First-principles data

RbK2Ag3P2 [R-3m] was studied in r²SCAN's bands fitted to HSE06's (with spin-orbit coupling), where its electronic band gap used (HSE06 hybrid functional, spin-orbit effects included) equals 1.67 eV.
Within r²SCAN, Fe$_{2}$CuGe$_{2}$ (iron copper germanide) [#62] is found to have a total magnetic moment per atom of 0.00 μB per atom.
Within Boltzmann equation in r²SCAN+rVV10, Cd$_{5}$OS$_{4}$ [#82] (temperature: 300) is found to have an average κ$_{L}$ at 300 K (BTE, r2SCAN) of 5.18 W/mK, a 300 K lattice thermal conductivity (LTC) in the lowest-κ direction from r2SCAN Boltzmann transport calculations of 4.24 W/mK, a lattice thermal conductivity anisotropy ratio κ$_{max}$/κ$_{min}$ at 300 K (BTE, r2SCAN) of 1.33, an average relative linewidth ⟨Γ/ω⟩ at 300 K from the r2SCAN phonon Boltzmann equation of 1.13 % and an off-diagonal fraction κ$_{OD}$/κ$_{L}$ at 300 K (BTE, r2SCAN) of 2.27 %.
Measurements on Y2O2(O2) (P21/c) find a volume of 17.16 Å³/atom (diffraction). Within r²SCANh, Y$_{2}$O$_{2}$(O$_{2}$) [#164] is found to have a volume of 13.5 Å^3/atom.
Y2PS [R-3m] (spin-orbit: if heavy) was studied in anisotropic Eliashberg theory in r²SCAN, where its anisotropic Eliashberg T$_{c}$ (r2SCAN, with any spin-orbit correction) equals 0.0 K.
Y3Cu2Ga [P21/m] (no spin) was studied in r²SCAN, where its formation energy from the elements equals -0.38 eV atom⁻¹.
Mg$_{5}$VO$_{6}$ (magnesium vanadium oxide) [#12] was studied in r²SCAN, where its volume equals 9.4 Å^3/atom.
Within r²SCAN, from the Fermi surface, intermetallic Li$_{6}$Hg$_{3}$Tl [#11] is found to have an average plasma frequency of 4.89 eV.
As measured, BaTiO3 (Pm-3m) has a bulk modulus of 200 GPa (cubic perovskite). cubic BaTiO3 [Pm-3m] was studied in r²SCAN, where its B$_{0}$ equals 181 GPa.
Within HSE06, chalcopyrite CaGeN$_{2}$ is found to have a computed E$_{g}$ of 3.91 eV.
Mg$_{2}$V$_{3}$O$_{8}$ (magnesium vanadium oxide) [#12] was studied in r²SCAN+U with the gap of HSE06, with independent particles, where its film k at 193 nm equals 0.85 and its Re(ñ) of the film at 193 nm equals 2.14.
Within Boltzmann equation in r²SCAN, with S's mass set to 127.6, monoclinic Cu$_{2}$SiS$_{3}$ (temperature: 300, mass of: S, mass: 127.6) is found to have a relative coherence contribution to the lattice thermal conductivity at 300 K (BTE, r2SCAN, one element's mass changed) of 3.44 %, a four-phonon scattering fraction for heat-carrying modes at 300 K from the Boltzmann transport equation with r2SCAN and an altered atomic mass for one element of 10.9 %, a phonon mean free path at 50% cumulative lattice thermal conductivity at 300 K (BTE, r2SCAN, one element's mass changed) of 118.3 nm, a lattice thermal conductivity along the a axis at 300 K from the Boltzmann transport equation in r2SCAN with the atomic mass of one element changed of 4.63 W/mK, a b-axis lattice thermal conductivity at 300 K (BTE, r2SCAN) with the atomic mass of one element changed of 4.08 W/mK and a c-axis lattice thermal conductivity at 300 K from the Boltzmann transport equation in r2SCAN with the atomic mass of one element altered of 4.77 W/mK.
Within Boltzmann equation in the hybrid HSE06, double perovskite NiMnIn$_{2}$O$_{6}$ is found to have a relative weight of the Wigner coherence term in κ$_{lat}$ at 300 K (BTE with the HSE06 hybrid functional) of 19.00 % and a HSE06 average phonon linewidth-to-frequency ratio at 300 K of 4.0 %.
La$_{2}$Pd$_{6}$H (lanthanum palladium hydride) [#225] was studied in r²SCAN, where its shear modulus of elasticity equals 46 GPa and its Young's modulus (Y) equals 122 GPa.
Within r²SCAN, the (10-14) surface of AlTiN2 [R-3m] is found to have a surface energy σ of 1.51 J m⁻².
Within r²SCAN+rVV10, hafnium lead carbide MAX phase is found to have a plasma frequency ω$_{p}$ along a of 6.18 eV, a plasma frequency ω$_{p}$ along b of 6.18 eV, a c-axis plasma frequency of 3.12 eV and a highest Drude plasma frequency along any direction of 6.18 eV.